First-principles data

- cubic NbN: PBE volume 11 Å³/atom [experiment: volume 10.50 Å³/atom (diffraction)]
- ordered Sn0.5Si0.5O2 (P21): MACE-MPA-0+D3(BJ) (machine-learned potential) lowest optical phonon at the zone centre (negative if imaginary) 82.37 cm⁻¹
- cubic MnSrO3: r2SCAN (remark: not the ground state; doubtful) density of states within about 0.2 eV of the Fermi level 0.062 states/eV per atom, spin polarisation near the Fermi level -14.86 %
- marcasite-type RuAs2: PET-MAD-S 1.6+D3(BJ) (machine-learned potential) volume 17 Å³/atom [experiment: volume 16.61 Å³/atom (diffraction)]
- epsilon-TiO: PBEsol formation energy -2.7 eV/atom [experiment: TiO (phase not stated): formation enthalpy -542.7 kJ/mol (298.15 K)]
- GaIn2Te2Se (P3m1), ε_biax = -4.5% in the (0001) plane: r2SCAN density of states within about 0.2 eV of the Fermi level 0.388 states/eV per atom
- ZrNbN2 (P-6m2): PBEsol density of states within about 0.2 eV of the Fermi level 0.378 states/eV per atom
- ordered Cd0.75Hg0.25Te (Cm), ε_biax = +2% in the (100) plane: PBEsol volume 35 Å³/atom
- Mo2SeTe3, sheet, -0.5% uniaxial strain in its plane, at right angles to a shortest lattice vector: RPBE theoretical smallest direct gap 1.287 eV
- Zn7S4Se3 (R3m), +1.6% biaxial (0001) strain at constant perpendicular cell length: r2SCAN mean distance to the nearest neighbour 2.381 Å, shortest distance from S to its first shell of neighbours 2.342 Å, longest distance from S to its first shell of neighbours 2.395 Å
- RuGe2 (Fm-3m): PBEsol density of states within about 0.2 eV of the Fermi level 0.802 states/eV per atom, mean Fermi velocity 4.587 10⁵ m/s
- ordered GaSe0.625S0.375 (P3m1), -4.5% biaxial (0001) strain at constant perpendicular cell length: LDA theoretical band gap 1.2 eV
- Al3InP4 (P-43m): PBE formation energy -0.5 eV/atom
- ordered Hf0.5Zr0.5NbO4 (Pmm2): PBE volume 11 Å³/atom
- GaLiF4 (P-43m): PBEsol electron effective mass 0.72 m_e
- SbB7N8 (P-6m2): vdW-DF2 density of states within about 0.4 eV of the Fermi level 0.105 states/eV per atom
- MnCrO4 (Cmmm): SevenNet-0 (machine-learned potential) bulk modulus 168 GPa
- HgZn3S4 (Pm), at 4.5 GPa: PBE0@PBE theoretical smallest direct gap 3.152 eV
- B5AlN3Sb3 (Pm): PBE formation energy 0.3 eV/atom
- ordered W0.5Mo0.5Se2 (P-6m2), +2% biaxial (0001) strain at constant perpendicular cell length: LDA hole mass (harmonic mean over directions) 0.805 m_e
- B1 NaF, ε_biax = -0.75% in the (111) plane: PBEsol energy relative to the unstrained cell 0.412 meV/atom, mean in-plane stress, positive in tension -0.719 GPa
- ordered CuGa0.5Al0.5O2 (P-3m1), at the lattice parameters of Cu2InAlO4: GW (G0W0@PBE) theoretical band gap 1.9 eV [experiment: unstrained CuGa0.5Al0.5O2 (alloy, R-3m): band gap 2.84 eV (optical absorption)]
- BN, sheet, +2.4% uniaxial strain along a shortest lattice vector: PBE electron affinity 1.2 eV
- ordered CaTe0.75Se0.25 (Pm-3m): PBEsol hole mass (harmonic mean over directions) 0.309 m_e, shear modulus (Hill average) 26.99 GPa, Young's modulus (Hill average) 66.86 GPa, elastic constant C11 98.39 GPa, elastic constant C12 14.75 GPa